Simulation summary

According to GGA-PBEsol, InPO4 (I41/amd) has a static dielectric constant of 10.
At the PBEsol+D3(BJ) level, NaO<sub>2</sub>F<sub>2</sub> (C2/m) (remark: doubtful: it includes the strain energy of another functional's geometry) shows a formation energy from the elements of -1.1 eV atom⁻¹.
According to vdW-DF-cx, CaCdO2 (R-3m) has a harmonic mean of the directional hole effective masses of 0.792 m₀.
At the GGA-PBEsol level, hafnium diselenide (HfSe<sub>2</sub>) (P2<sub>1</sub>/c) shows a theoretical minimum direct band gap of 0.806 eV. Measurements on HfSe2 (1T, P-3m1) find a smallest direct gap of 2.02 eV (reflectivity).
According to SevenNet-l3i5 (machine-learned potential), Sr<sub>2</sub>Pt<sub>2</sub>Si<sub>5</sub>Ge (Amm2) has an atomic volume of 19 A^3/atom.
According to r²SCAN, IrCu (P4/nmm) (on the lattice of AgCu) has a ρ(300 K) of 27 uOhm cm.
According to r²SCAN, Ba<sub>4</sub>Zn<sub>2</sub>As<sub>3</sub>P (Cm) has an atomic volume of 30 A^3/atom.
According to vdW-DF3-opt1, K<sub>2</sub>NbBiO<sub>6</sub> (Fm-3m) has an atomic volume of 14 A^3/atom.
At the HSE level, BiInSe3 (P21/m) shows a formation energy from the elements of -0.5 eV atom⁻¹.
At the r²SCAN level, AlBN<sub>2</sub> (R3m) (+3% (0001) biaxial strain) shows an E(ε) − E(0) of 25.15 meV atom⁻¹ and a mean in-plane normal stress in the tension-positive convention of 15.88 GPa.
At the PET-MAD-S 1.6 (machine-learned potential) level, Rb<sub>2</sub>KTlI<sub>4</sub> (P2/m) (uniaxial strain ∥ [100]: +2.4%, transverse dimensions constant) shows an E(ε) − E(0) of 1.575 meV atom⁻¹ and a uniaxial tensile stress (negative in compression) of 0.435 GPa.
At the WC level, SiSe2 (I-42d) shows a theoretical minimum direct band gap of 2.295 eV.